Computed values

Q: What does r²SCAN+rVV10 give for Ac$_2$IrTe (R$\bar{3}$m)?
A: The occupation n_6d per Ac atom is 2.0, the occupation n_5f per Ac atom is 0.4, the occupied Ac 5f band centre relative to E$_F$ is -2.34 eV, the occupation n_5d per Ir atom is 8.1, the occupied Ir 5d band centre relative to E$_F$ is -2.20 eV and the occupation n_5s per Te atom is 1.6.

Q: What does r2SCAN meta-GGA give for LaCoIr$_2$Ga$_4$ (R$\bar{3}$m)?
A: The Fermi-level DOS projected onto La 5d orbitals (per eV per La atom) is 0.75, the Fermi-level DOS projected onto La 4f orbitals (per eV per La atom) is 0.099, the Fermi-level DOS projected onto Co 3d orbitals (per eV per Co atom) is 0.72, the Fermi-level DOS projected onto Ir 5d orbitals (per eV per Ir atom) is 0.45, the Fermi-level DOS projected onto Ga 4s orbitals (per eV per Ga atom) is 0.019 and the Fermi-level DOS projected onto Ga 4p orbitals (per eV per Ga atom) is 0.24.

Task: estimate the r2SCAN meta-GGA result for YAu$_6$Al (C2/m).
Answer: mean atoms-in-molecules (AIM) charge on Y 1.85 e, mean atoms-in-molecules (AIM) charge on Au -0.61 e and mean atoms-in-molecules (AIM) charge on Al 1.80 e

Q: What does r²SCAN + spin-orbit coupling give for indium(III) oxide (R3m)?
A: The r2SCAN+SOC band gap is 1.12 eV.
As measured, In2O3 (cubic, Ia-3) has a band gap of 2.6 eV (indirect, forbidden).

Q: What does r2SCAN meta-GGA give for LaMnGa$_3$ (Pm$\bar{3}$m)?
A: The heat of formation is -0.5 eV per atom.

Task: estimate the r²SCAN shifted to the HSE06 gap result for PuZrF7 (P21).
Answer: n (λ = 589 nm, E at 27° to a) 1.50, b-axis refractive index at 589 nm 1.51 and refractive index at 589 nm at 39° to the c axis 1.51

Task: estimate the r2SCAN meta-GGA result for MnFe$_2$ (C2/m).
Answer: slope of ln(magnetic moment) vs. ln(volume) 0.86 and bulk modulus 117 GPa

Q: What does r2SCAN meta-GGA give for La$_3$Ir$_2$Si$_4$ (C2/m)?
A: The real part of the dielectric function at 633 nm is 2.5 and the ε″(633 nm) is 13.

Q: What does HSE06 hybrid DFT give for InTeS (P2$_1$/c)?
A: The calculated band gap E$_g$ is 0.5 eV.

Q: What does r2SCAN meta-GGA give for Na$_2$LiScF$_6$ (P2$_1$/c)?
A: The occupation n_3d per Sc atom is 1.1, the Sc 3d-band center vs. VBM (occupied states) is -1.69 eV, the occupation n_2p per F atom is 5.7 and the F 2p-band center vs. VBM (occupied states) is -0.94 eV.

Q: What does r²SCAN+rVV10 give for KTcCl$_3$ (C2/c)?
A: The valence-band separation E$_{v1}$ − E$_{v2}$ is 0.00 eV.

Q: What does r2SCAN meta-GGA give for Ba$_5$Yb$_8$Zn$_4$O$_{21}$ (I4/m)?
A: The occupation n_5p per Ba atom is 5.8, the Ba 5p-band center vs. VBM (occupied states) is -11.25 eV, the occupation n_5d per Yb atom is 1.3, the Yb 5d-band center vs. VBM (occupied states) is -3.13 eV, the occupation n_4f per Yb atom is 13.1 and the Yb 4f-band center vs. VBM (occupied states) is -1.51 eV.

Task: estimate the r2SCAN meta-GGA result for CuNiFe$_2$Cr$_8$S$_{16}$ (R3m).
Answer: mean atoms-in-molecules (AIM) charge on Cu 0.61 e, mean atoms-in-molecules (AIM) charge on Ni 0.70 e, mean atoms-in-molecules (AIM) charge on Fe 1.21 e, mean atoms-in-molecules (AIM) charge on Cr 1.40 e and mean atoms-in-molecules (AIM) charge on S -0.93 e

Q: What does r²SCAN+rVV10 give for C$_8$H$_{20}$N$_2$O$_9$ (C2/c)?
A: The mean atomic volume is 9 Å³/atom.
When C8H20N2O9 (C2/c) is measured, the volume is 9.10 Å³/atom (86 K, diffraction).

Q: What does r²SCAN+rVV10 give for TlSrHoCl6 (P-31c)?
A: The valence-band separation E$_{v1}$ − E$_{v2}$ is 0.35 eV.

Task: estimate the r2SCAN meta-GGA result for MgInSn2 (Cmcm).
Answer: mean atoms-in-molecules (AIM) charge on Mg 1.47 e, mean atoms-in-molecules (AIM) charge on In -0.12 e and mean atoms-in-molecules (AIM) charge on Sn -0.67 e

Task: estimate the r²SCAN+rVV10 result for YZnInTe3 (Cmcm).
Answer: mean atoms-in-molecules (AIM) charge on Y 1.84 e, mean atoms-in-molecules (AIM) charge on Zn 0.48 e, mean atoms-in-molecules (AIM) charge on In 0.60 e and mean atoms-in-molecules (AIM) charge on Te -0.97 e

Task: estimate the r²SCAN+rVV10 result for iron indium selenide (I$\bar{4}$).
Answer: heat of formation -0.6 eV per atom

Task: estimate the r2SCAN meta-GGA result for Pd$_4$Cu$_3$Ag$_2$ (C2/m).
Answer: imaginary part of the dielectric constant due to interband transitions at 3 eV 9.9 and imaginary part of the dielectric constant due to interband transitions at 5 eV 5.2

Task: estimate the r2SCAN meta-GGA result for HfAu$_2$Zn (P4/mmm).
Answer: plasma energy ħω_p 6.53 eV, rms Fermi velocity ⟨v_F²⟩^(1/2) 8.22 ×10⁵ m/s, bulk resistivity × electron mean free path 9.88 ×10⁻¹⁶ Ω m², plasma frequency along the direction where it is lowest 5.38 eV, maximum plasma energy ħω_p 7.04 eV and ρλ product along the best axis 8.44 ×10⁻¹⁶ Ω m²

Task: estimate the r2SCAN meta-GGA result for CeNi (Cmcm).
Answer: slope of ln(magnetic moment) vs. ln(volume) 2.35 and bulk modulus 53.8 GPa
Experiment gives it a bulk modulus of 25 GPa (295 K, powder X-ray diffraction under pressure).

Q: What does r2SCAN meta-GGA give for K$_3$Y(PO$_4$)$_2$ (P$\bar{3}$m1)?
A: The V$_{zz}$ at the Y nucleus is 1.41 ×10²¹ V/m², the asymmetry parameter η of the Y EFG tensor is 0.00, the V$_{zz}$ at the P nucleus is -3.38 ×10²¹ V/m² and the asymmetry parameter η of the P EFG tensor is 0.00.

Task: estimate the r2SCAN meta-GGA result for Ca$_3$Ni$_2$PdPt$_6$ (R$\bar{3}$m).
Answer: absolute value of eQV_zz/h at the palladium nucleus 182 MHz and highest-frequency Pd NQR line 54.6 MHz

Task: estimate the r²SCAN+rVV10 result for PuCl3 (R-3).
Answer: V$_{zz}$ at the Cl nucleus -3.91 ×10²¹ V/m², asymmetry parameter η of the Cl EFG tensor 0.54, absolute value of eQV_zz/h at the chlorine nucleus 7.73 MHz and highest-frequency Cl NQR line 4.05 MHz